With hybrid DFT (HSE06), we obtain for paraelectric antimony sulfoiodide (r2SCAN+rVV10 optimized structure) a computed energy gap of 2.25 eV. In the lab, it shows a band gap of 1.89 eV (paraelectric orthorhombic Pnma, single crystal, 300 K, optical absorption spectroscopy).
With PBE+D3, we obtain for terbium manganite (Pnma) (remark: of the electrons alone, at long wavelengths) a refraction index of 2.96 and an optical anisotropy Δn of 0.408.
With HSE06 with spin-orbit coupling, we obtain for ilmenite-type magnesium titanate (geometry optimized with r2SCAN) a computed energy gap of 5.30 eV. In the lab, it shows a band gap of 3.7 eV (298 K).
With rev-vdW-DF2, we obtain for terbium nitride (Fm-3m) an elastic stiffness c33 of 355 GPa, an elastic stiffness c44 of 119 GPa and an elastic stiffness c66 of 119 GPa.
Calculations on copper (Fm-3m) with PBEsol, at 300 K with vibrations, on the crystal relaxed again in that yield a cell volume per atom of 11.5 Å³/atom. In the lab, Cu (Fm-3m) shows a volume of 11.81 Å³/atom (diffraction).
Calculations on orthorhombic perovskite lanthanum scandate with vdW-DF2 yield a cell length a of 5.928 Å, a b-axis lattice constant of 8.266 Å and a unit cell dimension c of 5.784 Å. Experimentally, LaScO3 (Pnma) has a = 5.791, b = 8.095, c = 5.68 Å (diffraction, on the paper's own axes).
Calculations on HfAu₂ (I4/mmm) with revPBE+D3 yield a cell length a of 3.513 Å and a unit cell dimension c of 8.704 Å. When HfAu2 (I4/mmm) is measured, a = 3.52 Å (MoSi2 type).
Calculations on CeOs4P12 (Im-3) with PBE0 yield a computed energy gap of 0.60 eV. When it is measured, the optical gap is 0.3 eV (filled skutterudite, optical).